crystal  symmetry  system  theory  remark  result  measured
Li2NiTiS4  P2/m  +2% [001] uniaxial strain, lateral dimensions fixed  PET-OMat-S (machine-learned potential)  -  energy relative to the unstrained structure 1.610 meV/atom; uniaxial stress (+ tensile, − compressive) 1.584 GPa  -
ScTaO4  P-4m2  -  DFT-PBE  -  calculated minimum direct energy gap 2.881 eV  -
rocksalt InSe  -  -  LDA (VWN)  doubtful: it includes the strain energy of another functional's geometry  relative energy E_rel (reference: R3m structure) 31.82 meV/atom  -
MnCo6Pt  P4/mmm  +1.5% biaxial strain in the (100) plane, other dimensions held  DFT-r2SCAN  -  magnetic moment per atom 1.87 Bohr magnetons per atom  -
TaMoSe2Te2  P-6m2  -  vdW-DF-cx  -  calculated VBM–CBM gap 0.00 eV  -
α-quartz SiO2  P3221  (0001) biaxial strain, ε = -2%  PET-OMat-S+D3(BJ) (machine-learned potential)  -  mean atomic volume 12.2 Å³ per atom  unstrained SiO2 (P3121): volume = 12.62 Å³/atom (diffraction)
hcp Zr  -  -  SevenNet-0 (machine-learned potential)  without LO-TO splitting  ω_max(Γ) 100 cm-1  -
KCuMnS2  I-4m2  -  PET-OMat-S (machine-learned potential)  -  bulk modulus K 31 GPa  -
monoclinic HfO2  P21/c  -  SCAN  doubtful: it includes the strain energy of another functional's geometry  E_form -3.93 eV atom⁻¹  formation enthalpy = -3.93 eV/atom (monoclinic, 298 K)
ordered Si0.5Ge0.25Sn0.25  P-4m2  +2.4% (001) biaxial strain, out-of-plane dimension fixed  DFT (LDA)  without LO-TO splitting  ω_max(Γ) 356 cm-1  -
Ti2TaPd3Ge3  Amm2  (100) biaxial strain, ε = +3%  DFT-r2SCAN  -  lattice constant a 3.626 Å; lattice constant b 11.68 Å; c-axis lattice parameter 6.789 Å; D_calc 9.400 g/cc; mean nearest-neighbour distance 2.582 Å; shortest center-to-vertex distance in the Pd coordination polyhedron 2.493 Å  -
Hf4ZrNbN6  P3m1  (0001) biaxial strain, ε = -1.5%  PET-OMat-S (machine-learned potential)  -  energy relative to the unstrained structure 6.468 meV/atom; average in-plane stress (σ_xx + σ_yy)/2 (tensile > 0) -5.994 GPa  -
TiFe  Pm-3m  +1.2% biaxial strain in the (001) plane  DFT-r2SCAN  -  density of states within about 0.2 eV of the Fermi energy 0.189 states/eV per atom; average band velocity magnitude at E_F 5.820 10⁵ m/s; energy relative to the unstrained structure 5.496 meV/atom; average in-plane stress (σ_xx + σ_yy)/2 (tensile > 0) 5.614 GPa  -
anti-NiAs-type NbN  -  -  DFT-PBE  -  bulk modulus K 304 GPa  NbN (hexagonal epsilon, P63/mmc): bulk modulus = 373 GPa (ceramic, 300 K, ultrasonic measurements)
Sr2CaTi2O7  I4mm  -  DFT-PBE  -  calculated VBM–CBM gap 1.84 eV  -
ordered Ga0.5Al0.5Sb0.25As0.75  Amm2  -  DFT-HSE06  -  calculated minimum direct energy gap 1.160 eV  -
GeSb  Fm-3m  -  PET-OMat-S (machine-learned potential)  -  polycrystalline longitudinal elastic wave velocity v_l 3.753 km/s; transverse sound velocity v_t of the polycrystalline aggregate 1.726 km/s; θ_D from elastic constants 198.7 K  -
ordered Sn0.1Si0.4Ge0.5  I-4  -  DFT-r2SCAN  -  lattice constant a 8.929 Å; c-axis lattice parameter 5.655 Å; D_calc 4.377 g/cc; mean nearest-neighbour distance 2.423 Å; shortest center-to-vertex distance in the Si coordination polyhedron 2.399 Å; maximum first-shell bond length around silicon 2.421 Å  -
Ta4NiAl11  C222  -  DFT-PBE  -  density of states within about 0.4 eV of the Fermi energy 0.369 states/eV per atom  -
NaCoF4  Cmmm  -1.5% (001) biaxial strain, out-of-plane dimension fixed  DFT-PBEsol  -  maximum site-projected spin moment 3.091 μ_B; energy relative to the unstrained structure 3.088 meV/atom; average in-plane stress (σ_xx + σ_yy)/2 (tensile > 0) -1.850 GPa  -
CoCuSi2As2  R3m  -  SevenNet-l3i5 (machine-learned potential)  -  min. optical phonon freq. at Γ (imag. as negative) 58.40 cm-1  -
Ni2Cu3Al  Pm  (001) biaxial strain, ε = +1.2%  EAM (force field)  -  mean atomic volume 12.5 Å³ per atom  -
MgH2  Pnma  -  DFT-r2SCAN  -  min. optical phonon freq. at Γ (imag. as negative) 127.8 cm-1; average electronic part of the relative permittivity 4.961; directionally averaged long-wavelength refractive index 2.227  MgH2 (alpha, rutile type, P42/mnm): refractive index = 1.95 (at 589.3 nm, in the basal plane, optical measurement)
WMoGeSi3  Amm2  -  DFT-PBEsol  -  E_form -0.41 eV atom⁻¹  -